According to PET-OMat-S (machine-learned potential), Rb2HgSe2 (space group I4/mmm) has an average lattice thermal conductivity at 300 K of 0.705 W/m·K, a 300 K lattice thermal conductivity (LTC) transverse to the c axis of 0.805 W/m·K, a c-axis lattice thermal conductivity at 300 K of 0.506 W/m·K and a directionally averaged lattice thermal conductivity at 300 K without isotope scattering of 0.707 W/m·K.
In the lab, GeTe (R3m) at ambient pressure shows a thermal conductivity of 7 W/(m K) (300 K). In the lab, GeTe (rhombohedral, R3m) shows a thermal conductivity of 8 W/(m K) (300 K, total, p-type with high carrier concentration). According to r²SCAN, alpha-GeTe (at 2 GPa) (remark: doubtful) has an average lattice thermal conductivity at 300 K of 4.359 W/m·K, a 300 K lattice thermal conductivity (LTC) transverse to the c axis of 4.898 W/m·K and a directionally averaged lattice thermal conductivity at 300 K without isotope scattering of 4.492 W/m·K.
According to PBEsol, rhombohedral GaSc<sub>3</sub>YN<sub>5</sub> (space group R3m) (remark: doubtful) has an average lattice thermal conductivity at 300 K of 6.399 W/m·K, a 300 K lattice thermal conductivity (LTC) transverse to the c axis of 7.828 W/m·K, a c-axis lattice thermal conductivity at 300 K of 3.539 W/m·K and a directionally averaged lattice thermal conductivity at 300 K without isotope scattering of 6.413 W/m·K.
In the lab, Ge (diamond, Fd-3m) at ambient pressure shows a thermal conductivity of 0.6 W/(cm K). According to PBEsol, alpha-Ge (at 2 GPa) has an average lattice thermal conductivity at 300 K of 54.75 W/m·K and a directionally averaged lattice thermal conductivity at 300 K without isotope scattering of 61.27 W/m·K.
At the rev-vdW-DF2 level, SbSeBr (space group P63mc) (remark: doubtful) shows an average lattice thermal conductivity at 300 K of 1.841 W/m·K, a 300 K lattice thermal conductivity (LTC) transverse to the c axis of 2.467 W/m·K, a c-axis lattice thermal conductivity at 300 K of 0.590 W/m·K and a directionally averaged lattice thermal conductivity at 300 K without isotope scattering of 1.850 W/m·K.
According to PET-OMat-S (machine-learned potential), tetragonal AlB<sub>2</sub>N<sub>2</sub>P (space group I-4m2) (at 20 GPa) has an average lattice thermal conductivity at 300 K of 142.9 W/m·K, a 300 K lattice thermal conductivity (LTC) transverse to the c axis of 154.0 W/m·K, a c-axis lattice thermal conductivity at 300 K of 120.7 W/m·K and a directionally averaged lattice thermal conductivity at 300 K without isotope scattering of 147.7 W/m·K.
In experiments on unstrained HfO2 (monoclinic, P21/c), the thermal conductivity is 1.14 W/(m K). At the r²SCAN level, HfO2 (space group P42/nmc) (-3.6% biaxial strain in the (001) plane) (remark: doubtful: two programs disagree under PBEsol) shows an average lattice thermal conductivity at 300 K of 8.363 W/m·K, a 300 K lattice thermal conductivity (LTC) transverse to the c axis of 9.649 W/m·K and a directionally averaged lattice thermal conductivity at 300 K without isotope scattering of 8.378 W/m·K.
According to PBEsol, trigonal YLu<sub>3</sub>O<sub>6</sub> (space group P3m1) (remark: doubtful) has an average lattice thermal conductivity at 300 K of 3.368 W/m·K, a 300 K lattice thermal conductivity (LTC) transverse to the c axis of 3.613 W/m·K, a c-axis lattice thermal conductivity at 300 K of 2.877 W/m·K and a directionally averaged lattice thermal conductivity at 300 K without isotope scattering of 3.369 W/m·K.
At the PET-OMat-S (machine-learned potential) level, orthorhombic TiGeO<sub>4</sub> (space group Cmmm) (at 15 GPa) shows an average lattice thermal conductivity at 300 K of 26.75 W/m·K and a directionally averaged lattice thermal conductivity at 300 K without isotope scattering of 27.39 W/m·K.
Experiment gives CdF2 (Fm-3m) a thermal conductivity of 4.4 W/(m K) (300 K, steady-state longitudinal heat flow). At the PET-MAD-S 1.6 (machine-learned potential) level, fluorite CdF<sub>2</sub> shows an average lattice thermal conductivity at 300 K of 4.619 W/m·K and a directionally averaged lattice thermal conductivity at 300 K without isotope scattering of 4.635 W/m·K.
According to PET-OMat-S+D3(BJ) (machine-learned potential), trigonal Al<sub>2</sub>CaC<sub>2</sub> (space group P-3m1) (at 2 GPa) has an average lattice thermal conductivity at 300 K of 31.62 W/m·K, a 300 K lattice thermal conductivity (LTC) transverse to the c axis of 36.74 W/m·K, a c-axis lattice thermal conductivity at 300 K of 21.39 W/m·K and a directionally averaged lattice thermal conductivity at 300 K without isotope scattering of 32.51 W/m·K.
According to PET-OMat-S (machine-learned potential), trigonal ordered GaSb<sub>0.5</sub>As<sub>0.5</sub> (space group P3m1) (3 + 3 superlattice) has an average lattice thermal conductivity at 300 K of 12.08 W/m·K, a 300 K lattice thermal conductivity (LTC) transverse to the c axis of 13.55 W/m·K, a c-axis lattice thermal conductivity at 300 K of 9.136 W/m·K and a directionally averaged lattice thermal conductivity at 300 K without isotope scattering of 12.26 W/m·K.
At the r²SCAN level, tetragonal Al<sub>2</sub>GaAs<sub>2</sub>Sb (space group I-4m2) (at 6 GPa) shows an average lattice thermal conductivity at 300 K of 34.35 W/m·K, a 300 K lattice thermal conductivity (LTC) transverse to the c axis of 38.04 W/m·K and a directionally averaged lattice thermal conductivity at 300 K without isotope scattering of 34.88 W/m·K.
According to PBEsol, monoclinic Cu<sub>2</sub>GeO<sub>2</sub> (space group C2/c) (remark: doubtful) has an average lattice thermal conductivity at 300 K of 1.583 W/m·K and a directionally averaged lattice thermal conductivity at 300 K without isotope scattering of 1.589 W/m·K.
At the r²SCAN level, tetragonal Zn<sub>2</sub>MgSSe<sub>2</sub> (space group I-4m2) shows an average lattice thermal conductivity at 300 K of 13.38 W/m·K, a 300 K lattice thermal conductivity (LTC) transverse to the c axis of 14.96 W/m·K and a directionally averaged lattice thermal conductivity at 300 K without isotope scattering of 14.05 W/m·K.
Measurements on InSe (R3m) at ambient pressure find a thermal conductivity of 8.5 W/(m K) (in the basal plane, 295 K, beam-offset time-domain thermoreflectance) and a thermal conductivity of 0.76 W/(m K) (along c, 295 K, time-domain thermoreflectance). Measurements on InSe (γ, R3m) at ambient pressure find a thermal conductivity of 10.42 W/(m K) (in the basal plane). According to PET-OMAD-S+D3(BJ) (machine-learned potential), epsilon-InSe (space group P-6m2) (at 6 GPa) has an average lattice thermal conductivity at 300 K of 5.335 W/m·K, a 300 K lattice thermal conductivity (LTC) transverse to the c axis of 6.095 W/m·K, a c-axis lattice thermal conductivity at 300 K of 3.817 W/m·K and a directionally averaged lattice thermal conductivity at 300 K without isotope scattering of 5.413 W/m·K.
Experimentally, CoSbS (phase not stated) has a thermal conductivity of 9.6 W/(m K) (298 K). At the PET-MAD-S 1.6 (machine-learned potential) level, CoSbS (space group P213) shows an average lattice thermal conductivity at 300 K of 15.01 W/m·K and a directionally averaged lattice thermal conductivity at 300 K without isotope scattering of 15.15 W/m·K.
According to PET-OMat-S+D3(BJ) (machine-learned potential), tetragonal AlGa<sub>2</sub>P<sub>3</sub> (space group I-4m2) (at 1.5 GPa) has an average lattice thermal conductivity at 300 K of 49.75 W/m·K, a 300 K lattice thermal conductivity (LTC) transverse to the c axis of 53.68 W/m·K and a directionally averaged lattice thermal conductivity at 300 K without isotope scattering of 51.13 W/m·K.
At the PET-OMAD-S (machine-learned potential) level, orthorhombic VMgLiO<sub>4</sub> (space group Cmcm) shows an average lattice thermal conductivity at 300 K of 7.596 W/m·K and a directionally averaged lattice thermal conductivity at 300 K without isotope scattering of 7.641 W/m·K.
According to PET-MAD-S 1.6 (machine-learned potential), rhombohedral ordered In<sub>0.25</sub>Ga<sub>0.5</sub>Al<sub>0.25</sub>P (space group R3m) has an average lattice thermal conductivity at 300 K of 30.55 W/m·K, a 300 K lattice thermal conductivity (LTC) transverse to the c axis of 36.81 W/m·K, a c-axis lattice thermal conductivity at 300 K of 18.04 W/m·K and a directionally averaged lattice thermal conductivity at 300 K without isotope scattering of 31.30 W/m·K.
At the PET-OMAD-S (machine-learned potential) level, tetragonal SnSi<sub>2</sub> (space group I-4m2) (at 4 GPa) shows an average lattice thermal conductivity at 300 K of 22.08 W/m·K, a 300 K lattice thermal conductivity (LTC) transverse to the c axis of 25.58 W/m·K and a directionally averaged lattice thermal conductivity at 300 K without isotope scattering of 23.82 W/m·K.
At the PET-OMAD-S (machine-learned potential) level, trigonal Al<sub>2</sub>GaSb<sub>3</sub> (space group P3m1) (at 6 GPa) shows an average lattice thermal conductivity at 300 K of 17.33 W/m·K, a 300 K lattice thermal conductivity (LTC) transverse to the c axis of 18.73 W/m·K, a c-axis lattice thermal conductivity at 300 K of 14.52 W/m·K and a directionally averaged lattice thermal conductivity at 300 K without isotope scattering of 17.59 W/m·K.
According to PET-OMat-S (machine-learned potential), MgZn3O4 (space group P-4m2) (+3% biaxial strain in the (001) plane) has an average lattice thermal conductivity at 300 K of 24.95 W/m·K, a 300 K lattice thermal conductivity (LTC) transverse to the c axis of 26.22 W/m·K, a c-axis lattice thermal conductivity at 300 K of 22.41 W/m·K and a directionally averaged lattice thermal conductivity at 300 K without isotope scattering of 26.37 W/m·K.
According to PET-OMat-S (machine-learned potential), trigonal Al<sub>2</sub>GaN<sub>3</sub> (space group P3m1) (+1% biaxial strain in the (0001) plane) has an average lattice thermal conductivity at 300 K of 107.6 W/m·K, a 300 K lattice thermal conductivity (LTC) transverse to the c axis of 126.9 W/m·K, a c-axis lattice thermal conductivity at 300 K of 68.94 W/m·K and a directionally averaged lattice thermal conductivity at 300 K without isotope scattering of 113.0 W/m·K.
When AlN (P63mc) at ambient pressure is measured, the thermal conductivity is 180 W/(m K) (substrate ceramic), the thermal conductivity is 285 W/(m K) (295 K) and the thermal conductivity is 285 W/(m K) (300 K). At the r²SCAN level, tetragonal AlN (space group P4<sub>2</sub>/mnm) (at 12 GPa) shows an average lattice thermal conductivity at 300 K of 285.7 W/m·K, a 300 K lattice thermal conductivity (LTC) transverse to the c axis of 246.6 W/m·K, a c-axis lattice thermal conductivity at 300 K of 363.9 W/m·K and a directionally averaged lattice thermal conductivity at 300 K without isotope scattering of 286.1 W/m·K.
According to PBEsol, trigonal ZnMg<sub>2</sub>O<sub>3</sub> (space group P-3m1) (remark: doubtful) has an average lattice thermal conductivity at 300 K of 11.54 W/m·K and a c-axis lattice thermal conductivity at 300 K of 8.432 W/m·K.
According to PET-OMat-S (machine-learned potential), trigonal ordered In<sub>0.25</sub>Al<sub>0.75</sub>As<sub>0.75</sub>P<sub>0.25</sub> (space group P3m1) has an average lattice thermal conductivity at 300 K of 16.82 W/m·K, a 300 K lattice thermal conductivity (LTC) transverse to the c axis of 20.89 W/m·K, a c-axis lattice thermal conductivity at 300 K of 8.667 W/m·K and a directionally averaged lattice thermal conductivity at 300 K without isotope scattering of 16.83 W/m·K.
As measured, Cu3SbSe4 (I-42m) has a thermal conductivity of 3.11 W/(m K) (polycrystal, 300 K, laser flash). According to PBEsol, Cu3SbSe4 (space group P-43m) (remark: doubtful; metallic, and in good metals electrons carry most of the heat; the lattice part leaves out scattering by electrons, so may be too high) has an average lattice thermal conductivity at 300 K of 4.432 W/m·K and a directionally averaged lattice thermal conductivity at 300 K without isotope scattering of 4.466 W/m·K.
Experiment gives AlP (sphalerite, F-43m) a thermal conductivity of 92 W/(m K) (300 K). Experiment gives AlP (zincblende, F-43m) a thermal conductivity of 90 W/(m K) (298 K). According to PET-OMat-S (machine-learned potential), 2H-AlP has an average lattice thermal conductivity at 300 K of 80.27 W/m·K, a 300 K lattice thermal conductivity (LTC) transverse to the c axis of 82.05 W/m·K, a c-axis lattice thermal conductivity at 300 K of 76.72 W/m·K and a directionally averaged lattice thermal conductivity at 300 K without isotope scattering of 80.27 W/m·K.
At the PET-OMAD-S+D3(BJ) (machine-learned potential) level, tetragonal MgBaPF (space group P4/nmm) shows an average lattice thermal conductivity at 300 K of 5.937 W/m·K, a 300 K lattice thermal conductivity (LTC) transverse to the c axis of 7.230 W/m·K, a c-axis lattice thermal conductivity at 300 K of 3.352 W/m·K and a directionally averaged lattice thermal conductivity at 300 K without isotope scattering of 6.014 W/m·K.
At the r²SCAN level, wurtzite BeSe shows an average lattice thermal conductivity at 300 K of 82.78 W/m·K, a 300 K lattice thermal conductivity (LTC) transverse to the c axis of 83.45 W/m·K, a c-axis lattice thermal conductivity at 300 K of 81.45 W/m·K and a directionally averaged lattice thermal conductivity at 300 K without isotope scattering of 192.0 W/m·K.
At the r²SCAN level, Mg3ZnO4 (space group P4/nmm) (-0.75% biaxial strain in the (001) plane) shows an average lattice thermal conductivity at 300 K of 21.69 W/m·K, a 300 K lattice thermal conductivity (LTC) transverse to the c axis of 24.47 W/m·K, a c-axis lattice thermal conductivity at 300 K of 16.12 W/m·K and a directionally averaged lattice thermal conductivity at 300 K without isotope scattering of 22.61 W/m·K.